Simulation summary

Q: What does DFT-r2SCAN give for Ti32Ge16O in P-6m2 (no spin)?
A: The V/N is 15.6 Å³/atom.

Task: estimate the DFT-r2SCAN result for Ba$_{2}$Ru$_{2}$Cu$_{4}$P$_{5}$ in I4/mmm.
Answer: V/N 18.3 Å³/atom

Task: estimate the DFT-r2SCAN result for Ca$_{4}$Mg$_{31}$Al$_{6}$ in P321.
Answer: V/N 22.9 Å³/atom

Q: What does DFT-r2SCAN give for BaSrScGaSnO$_{3}$ in P4/nmm?
A: The V/N is 18.9 Å³/atom.

Q: What does DFT-r2SCAN give for KCa$_{2}$W$_{2}$ReO$_{12}$ in C2/c?
A: The V/N is 14.0 Å³/atom.

Task: estimate the DFT-r2SCAN result for BaMgPt in P4/nmm.
Answer: V/N 27.2 Å³/atom

Task: estimate the DFT-r2SCAN result for Nb$_{6}$AuBi in Pmma.
Answer: V/N 20.5 Å³/atom

Q: What does DFT-r2SCAN give for Mg$_{5}$Rh$_{4}$Hg$_{2}$ in P4/mmm?
A: The V/N is 16.5 Å³/atom.

Task: estimate the r²SCANh result for PbCu$_{12}$Zn$_{6}$Ge$_{5}$S$_{24}$ in P1.
Answer: V/N 18.9 Å³/atom

Q: What does DFT-r2SCAN give for Sr3Sb2O in P-62m?
A: The V/N is 29.3 Å³/atom.

Task: estimate the DFT-HSE06 result for Sr$_{2}$ZrSnSi$_{2}$O$_{10}$ in P2$_{1}$/c.
Answer: V/N 13.2 Å³/atom

Task: estimate the DFT-HSE06 result for Ag2SiTe3 in Cc.
Answer: V/N 30.6 Å³/atom

Q: What does DFT-PBEsol give for A15 V$_{3}$Sb?
A: The V/N is 14.4 Å³/atom.
In experiments on V3Sb (Pm-3n), the volume is 15.07 Å³/atom (diffraction).

Q: What does DFT-HSE06 give for AgAlGeS4 in I-4?
A: The V/N is 22.4 Å³/atom.

Task: estimate the DFT-r2SCAN result for Ti$_{2}$Ag$_{3}$C in P-3m1.
Answer: V/N 15.3 Å³/atom

Q: What does r²SCAN+U give for Ca$_{3}$CuFe$_{12}$Ti$_{16}$O$_{48}$ in Cm?
A: The V/N is 10.4 Å³/atom.